DFT results

Task: estimate the GGA-PBEsol result for the (010) facet of AgMo (P21/m, #11) (d_slab = 10.2 Å).
Answer: workfunction 4.61 eV

Q: What does GGA-PBE give for the (11-20) facet of TaTiC2 (R-3m, #166) (d_slab = 6.2 Å)?
A: The workfunction is 4.00 eV.

Q: What does GGA-PBE give for the (11-20) surface of TaN (P-6m2) (7.3 Å film)?
A: The workfunction is 4.42 eV.
In the lab, TaN (phase not stated) shows a work function of 4.3 eV (film, approximate, gate metal).

Q: What does GGA-PBEsol give for the (101) facet of ThCr2Si2-type Co2SrP2 (d_slab = 3.5 Å)?
A: The workfunction is 4.61 eV.

Q: What does GGA-PBEsol give for the (10-10) surface of hexagonal NiSe (P63/mmc) (6.3 Å film)?
A: The workfunction is 4.99 eV.

Q: What does r²SCAN give for the (111) facet of In (Im-3m, #229) (d_slab = 6.6 Å)?
A: The workfunction is 3.96 eV.
As measured, In (I4/mmm) has a work function of 4.12 eV.

Q: What does GGA-PBEsol give for the (100) surface of Pt2SnSi (Pmn21) (7.2 Å film)?
A: The workfunction is 4.68 eV.

Q: What does PW91 give for the (110) facet of Au (Im-3m, #229) (d_slab = 11.7 Å)?
A: The workfunction is 5.11 eV.
Experiment gives Au (fcc, (110) 1x2 reconstructed, Fm-3m) a work function of 5.28 eV ((110) face, UPS secondary electron cut-off).

Q: What does GGA-PBE give for the (110) facet of Heusler Co2VSi (d_slab = 4.0 Å)?
A: The workfunction is 4.66 eV.

Task: estimate the GGA-PBEsol result for the (11-20) facet of anti-CdI2-type Ti2O (P-3m1, #164) (d_slab = 4.4 Å).
Answer: workfunction 3.31 eV

Q: What does BLYP give for the (001) surface of orthorhombic PtSi (Pnma) (8.9 Å film)?
A: The workfunction is 4.35 eV.
In the lab, PtSi (Pnma) shows a work function of 5.4 eV (300 K).

Q: What does GGA-PBE give for the (010) facet of ordered MoAs0.5P0.5 (Pmc21, #26) (d_slab = 19.2 Å)?
A: The workfunction is 3.51 eV.